compound & space group & case & functional & remark & top optical phonon [cm⁻¹] & lab value \\
\hline
Ta₂CrFe & Fm3̄m & - & LDA & without LO-TO splitting & 293 & - \\
Mg2GeO4 & Fd-3m & -1.5% uniaxial strain along [001] & HISS & without LO-TO splitting & 824 & unstrained Mg2GeO4 (Fd-3m): highest zone-centre phonon = 777 cm⁻¹ (powder, Raman) \\
Ca₂LaNbO₆ & R3 & under biaxial strain of +2% in the (0001) plane, other dimensions fixed & r²SCAN & without LO-TO splitting & 701 & - \\
CaBeZn₂O₄ & I4̄2m & - & HSE & without LO-TO splitting & 685 & - \\
CuAgZnSiSTe₃ & P1 & under biaxial strain of +1.6% in the (001) plane, other dimensions fixed & r²SCAN & without LO-TO splitting & 411 & - \\
TiGeSi₂O₈ & Immm & +0.8% biaxial strain parallel to (001) & GGA-PBEsol & without LO-TO splitting & 871 & - \\
Mg₃HgZn₂Te₆ & P3m1 & - & r²SCAN & without LO-TO splitting & 287 & - \\
LaInN & P4/nmm & - & MACE-MPA-0 (machine-learned potential) & without LO-TO splitting & 395 & - \\
BeZn4S4Te & R3m & -3.6% uniaxial strain along [11-20] & PET-MAD-S 1.6 (machine-learned potential) & without LO-TO splitting & 618 & - \\
potassium hexafluorotantalate & R3̄ & - & GGA-PBEsol & without LO-TO splitting & 683 & - \\
Cu3Au-type HfIr₃ & - & external pressure of 2 GPa & HSE & without LO-TO splitting & 182 & - \\
RbNa₂H₃ & Immm & -0.75% uniaxial strain parallel to [001] & r²SCAN & without LO-TO splitting & 929 & - \\
Nb₃RuN₄ & P3̄m1 & - & PET-MAD-S 1.6 (machine-learned potential) & without LO-TO splitting & 659 & - \\
In₃GaN₄ & Pm & - & PET-MAD-S 1.6+D3(BJ) (machine-learned potential) & without LO-TO splitting & 631 & - \\
silicon carbide & C2/m & -3.6% uniaxial strain parallel to [100] & LDA & without LO-TO splitting & 1075 & unstrained SiC (3-layer polytype, F-43m): highest zone-centre phonon = 795 cm⁻¹ (Raman) \\
SrZn₂GaGe & I4mm & - & HSE & without LO-TO splitting & 219 & - \\
rubidium dibromoiodide & P6₃/mmc & - & HSE & without LO-TO splitting & 207 & - \\
Rb₂CsTeH & P4/mmm & - & GGA-PBEsol & without LO-TO splitting & 695 & - \\
MgMoCu2 & P4/mmm & - & GGA-PBEsol & without LO-TO splitting & 268 & - \\
Cs2CoS2F & P-3m1 & +2.25% uniaxial strain along [0001], other dimensions held & r²SCAN & without LO-TO splitting & 329 & - \\
CsKAuBi & Ama2 & - & r²SCAN & without LO-TO splitting & 147 & - \\
MgScS2 & R-3m & - & PET-OMAD-S (machine-learned potential) & without LO-TO splitting & 313 & - \\
TiZrZn2 & Fm-3m & - & HSE & without LO-TO splitting & 230 & - \\
alpha-lithium boron nitride & - & external pressure of 5 GPa & HSE & without LO-TO splitting & 1772 & - \\
WRu₂Zn & Fm3̄m & - & HSE & without LO-TO splitting & 260 & - \\
Ta₂CrIr & P4/mmm & - & BLYP & without LO-TO splitting & 259 & - \\
OF2 & I41/amd & - & HSE06+D3(BJ) & without LO-TO splitting & 1069 & - \\
Na₂CdCl₄ & Cmmm & with the lattice vectors of Na₂CdBr₄ & r²SCAN & without LO-TO splitting & 207 & - \\
HfVCSi & Pmn21 & - & GGA-PBEsol & without LO-TO splitting & 669 & - \\
Nb₃Rh & Pm3̄n & +1% biaxial strain parallel to (111) & r²SCAN & without LO-TO splitting & 299 & - \\
chalcopyrite zinc tin arsenide & - & external pressure of 2 GPa & MACE-MPA-0 (machine-learned potential) & without LO-TO splitting & 246 & - \\
HfMo3C2N2 & P3m1 & - & MACE-MPA-0 (machine-learned potential) & without LO-TO splitting & 576 & - \\